Computed values

rhombohedral Sr₂BiTaO₆ [R3̄, rhombohedral], biaxial ε∥ = +3%, (0001) plane / GGA-PBEsol / lattice constant a: 6.173 Å / lattice constant c: 13.87 Å / density: 7.196 g/cm³ / mean distance to the nearest neighbour: 2.157 Å / shortest distance from Ta to its first shell of neighbours: 2.011 Å / longest distance from Ta to its first shell of neighbours: 2.011 Å
PtPd2NiSi4 [Pm], +0.75% uniaxial strain along [010] / GGA-PBE / lattice constant a: 5.507 Å / lattice constant b: 3.529 Å / lattice constant c: 5.961 Å / density: 8.298 g/cm³ / mean distance to the nearest neighbour: 2.395 Å / shortest distance from Si to its first shell of neighbours: 2.362 Å
trigonal CuIn [P3m1, trigonal] / GGA-PBE / lattice constant a: 3.174 Å / lattice constant c: 8.749 Å / density: 7.759 g/cm³ / mean distance to the nearest neighbour: 2.642 Å / shortest distance from Cu to another atom: 2.497 Å
rhombohedral Ti₄CN₃ [R3̄m, rhombohedral], biaxial ε∥ = -1.5%, (0001) plane / GGA-PBEsol / lattice constant a: 2.943 Å / lattice constant c: 29.61 Å / density: 5.505 g/cm³ / mean distance to the nearest neighbour: 2.093 Å / shortest distance from N to its first shell of neighbours: 2.088 Å / longest distance from N to its first shell of neighbours: 2.120 Å
monoclinic MnCoTe₂S₂ [Pm, monoclinic], biaxial ε∥ = +2.4%, (001) plane / GGA-PBE (remark: doubtful) / lattice constant a: 5.187 Å / lattice constant b: 3.761 Å / lattice constant c: 5.980 Å / density: 6.167 g/cm³ / mean distance to the nearest neighbour: 2.393 Å / shortest distance from S to its first shell of neighbours: 2.292 Å
monoclinic Na₂CuVF₆ [P2₁/c, monoclinic] / PBE+U / lattice constant a: 6.545 Å / lattice constant b: 6.578 Å / lattice constant c: 9.462 Å / β of the conventional cell: 131.1 °
trigonal ZrHf₂S₄Se₂ [P3m1, trigonal], biaxial ε∥ = -0.5%, (0001) plane / PBE+D3(BJ) / lattice constant a: 3.633 Å / lattice constant c: 17.58 Å / density: 6.068 g/cm³ / mean distance to the nearest neighbour: 2.570 Å / shortest distance from Hf to its first shell of neighbours: 2.533 Å / longest distance from Hf to its first shell of neighbours: 2.667 Å
orthorhombic Sr₂RhO₂S₂ [Imm2, orthorhombic], biaxial ε∥ = +3%, (001) plane / GGA-PBE / lattice constant a: 4.139 Å / lattice constant b: 4.677 Å / lattice constant c: 14.07 Å / density: 4.562 g/cm³ / mean distance to the nearest neighbour: 2.293 Å / shortest distance from Sr to its first shell of neighbours: 2.367 Å
hexagonal AlB₇N₈ [P6̄m2, hexagonal] / PBE+D3(BJ) / lattice constant a: 5.185 Å / lattice constant c: 6.664 Å / density: 2.298 g/cm³ / mean distance to the nearest neighbour: 1.475 Å
triclinic Ge₂BiSbTe₅ [P1, triclinic] / GGA-PBEsol / lattice constant a: 6.047 Å / lattice constant b: 7.384 Å / lattice constant c: 7.416 Å / density: 6.697 g/cm³ / mean distance to the nearest neighbour: 2.856 Å
orthorhombic ZrTiSi₄ [Amm2, orthorhombic] / GGA-PBEsol / lattice constant a: 3.608 Å / lattice constant b: 3.594 Å / lattice constant c: 14.01 Å / density: 4.596 g/cm³ / mean distance to the nearest neighbour: 2.528 Å / shortest distance from Zr to its first shell of neighbours: 2.671 Å
GaSb [P4/mmm] / GGA-PBEsol / lattice constant a: 3.182 Å / lattice constant c: 4.531 Å / density: 6.930 g/cm³ / mean distance to the nearest neighbour: 3.182 Å / shortest distance from Ga to another atom: 3.182 Å [lab value: GaSb (zincblende, F-43m): density 5.614 g/cm³]
zinc blende GaN [F4̄3m, cubic], external pressure of 4 GPa / GGA-PBEsol / lattice constant a: 4.466 Å / density: 6.242 g/cm³ / mean distance to the nearest neighbour: 1.934 Å / shortest distance from Ga to its first shell of neighbours: 1.934 Å / longest distance from Ga to its first shell of neighbours: 1.934 Å / change in volume: -2.003 % [lab value: GaN (zincblende, F-43m) at ambient pressure: a = 4.5 Å (298 K), density 6.095 g/cm³]
tetragonal NaLaTi₂O₆ [P4/mmm, tetragonal], +1.6% strain applied along the [110] axis / GGA-PBEsol / lattice constant a: 3.874 Å / lattice constant c: 7.760 Å / density: 5.043 g/cm³ / mean distance to the nearest neighbour: 2.078 Å / shortest distance from Na to its first shell of neighbours: 2.712 Å / longest distance from Na to its first shell of neighbours: 2.843 Å
MgCdHg3ZnTe6 [P1], +2.4% uniaxial strain along [010] / r²SCAN / lattice constant a: 7.477 Å / lattice constant b: 8.095 Å / lattice constant c: 7.896 Å / density: 6.349 g/cm³ / mean distance to the nearest neighbour: 2.756 Å / shortest distance from Mg to its first shell of neighbours: 2.782 Å
Cd2ZnTe3 [P3m1], P3m1 order with 33% unlike pairs / GGA-PBE / lattice constant a: 4.564 Å / lattice constant c: 22.62 Å / density: 5.479 g/cm³ / mean distance to the nearest neighbour: 2.772 Å
GaAlAsSb [P3m1], at 1.5 GPa / GGA-PBEsol / lattice constant a: 4.125 Å / lattice constant c: 6.810 Å / density: 4.854 g/cm³ / mean distance to the nearest neighbour: 2.490 Å / shortest distance from As to its first shell of neighbours: 2.447 Å / longest distance from As to its first shell of neighbours: 2.491 Å
trigonal AuCuSn₂ [P3m1, trigonal] / GGA-PBE / lattice constant a: 4.311 Å / lattice constant c: 16.03 Å / density: 9.613 g/cm³ / mean distance to the nearest neighbour: 2.694 Å
Sc2AlInN4 [Pmm2], -1.6% biaxial strain in the (001) plane / GGA-PBEsol / lattice constant a: 3.088 Å / lattice constant b: 4.400 Å / lattice constant c: 6.281 Å / density: 5.598 g/cm³ / mean distance to the nearest neighbour: 2.151 Å / shortest distance from N to its first shell of neighbours: 2.106 Å
orthorhombic NbW₆ [Fmmm, orthorhombic], -2% strain applied along the [100] axis / GGA-PBEsol / lattice constant a: 3.102 Å / lattice constant b: 4.502 Å / lattice constant c: 31.63 Å / density: 17.99 g/cm³ / mean distance to the nearest neighbour: 2.719 Å / shortest distance from W to its first shell of neighbours: 2.713 Å
monoclinic Hf₂Zr₃MoN₆ [Cm, monoclinic] / GGA-PBE / lattice constant a: 12.28 Å / lattice constant b: 3.121 Å / lattice constant c: 7.721 Å / density: 9.664 g/cm³ / mean distance to the nearest neighbour: 2.239 Å / β of the conventional cell: 109.7 °
trigonal ScGaAl₂N₄ [P3m1, trigonal], biaxial ε∥ = -0.5%, (0001) plane / GGA-PBEsol / lattice constant a: 3.200 Å / lattice constant c: 10.40 Å / density: 4.044 g/cm³ / mean distance to the nearest neighbour: 1.931 Å / shortest distance from Sc to its first shell of neighbours: 2.003 Å / longest distance from Sc to its first shell of neighbours: 2.141 Å
orthorhombic Pt₃PdSi₄ [Pmc2₁, orthorhombic], -0.5% strain applied along the [100] axis / GGA-PBEsol / lattice constant a: 3.555 Å / lattice constant b: 11.93 Å / lattice constant c: 5.580 Å / density: 11.28 g/cm³ / mean distance to the nearest neighbour: 2.425 Å / shortest distance from Pd to its first shell of neighbours: 2.433 Å
tetragonal Pb₂HfTiO₆ [P4/mmm, tetragonal] / GGA-PBE / lattice constant a: 4.088 Å / lattice constant c: 8.082 Å / density: 9.056 g/cm³ / mean distance to the nearest neighbour: 2.160 Å / shortest distance from O to its first shell of neighbours: 1.927 Å / longest distance from O to its first shell of neighbours: 2.114 Å
trigonal Ag₂ZnIn₂S₅ [P3m1, trigonal], biaxial ε∥ = +1.5%, (0001) plane / PBE+D3(BJ) / lattice constant a: 4.021 Å / lattice constant c: 35.28 Å / density: 4.512 g/cm³ / mean distance to the nearest neighbour: 2.427 Å / shortest distance from Ag to its first shell of neighbours: 2.382 Å / longest distance from Ag to its first shell of neighbours: 2.633 Å
Sc3V3Tl2C2 [P-4m2], +0.5% biaxial strain in the (110) plane / GGA-PBE / lattice constant a: 4.349 Å / lattice constant c: 8.615 Å / density: 7.343 g/cm³ / mean distance to the nearest neighbour: 2.313 Å / shortest distance from Sc to its first shell of neighbours: 2.174 Å / longest distance from Sc to its first shell of neighbours: 2.262 Å
orthorhombic SnGe₂SiO₈ [Imm2, orthorhombic] / r²SCAN / lattice constant a: 6.238 Å / lattice constant b: 6.355 Å / lattice constant c: 5.835 Å / density: 6.030 g/cm³ / mean distance to the nearest neighbour: 1.844 Å
trigonal Ti₃Ta₃C₄Si₂ [P3m1, trigonal], biaxial ε∥ = -0.8%, (0001) plane / GGA-PBE / lattice constant a: 3.103 Å / lattice constant c: 17.92 Å / density: 8.785 g/cm³ / mean distance to the nearest neighbour: 2.239 Å / shortest distance from Ta to its first shell of neighbours: 2.174 Å / longest distance from Ta to its first shell of neighbours: 2.230 Å
hexagonal InN / GGA-PBE / lattice constant a: 3.583 Å / lattice constant c: 5.791 Å / density: 6.647 g/cm³ / mean distance to the nearest neighbour: 2.184 Å [lab value: a = 3.548 Å (hexagonal), density 6.88 g/cm³]
rhombohedral Zr₂Ni₈AgGa [R3m, rhombohedral], biaxial ε∥ = -3%, (0001) plane / GGA-PBE / lattice constant a: 4.684 Å / lattice constant c: 24.21 Å / density: 8.982 g/cm³ / mean distance to the nearest neighbour: 2.484 Å / shortest distance from Zr to its first shell of neighbours: 2.747 Å / longest distance from Zr to its first shell of neighbours: 2.981 Å
orthorhombic CsO [Immm, orthorhombic], +1% strain applied along the [001] axis / GGA-PBEsol / lattice constant a: 4.275 Å / lattice constant b: 6.348 Å / lattice constant c: 7.522 Å / density: 4.845 g/cm³ / mean distance to the nearest neighbour: 2.206 Å / shortest distance from Cs to its first shell of neighbours: 2.919 Å [lab value: CsO (Immm): a = 4.322, b = 6.43, c = 7.517 Å (diffraction, on the paper's own axes); unstrained CsO (Immm): density 4.74 g/cm³ (powder, X-ray density)]
Co2AgPd [P2/m], +1% uniaxial strain along [001] / GGA-PBEsol / lattice constant a: 4.582 Å / lattice constant b: 2.644 Å / lattice constant c: 4.650 Å / density: 10.42 g/cm³ / mean distance to the nearest neighbour: 2.644 Å / shortest distance from Ag to its first shell of neighbours: 2.644 Å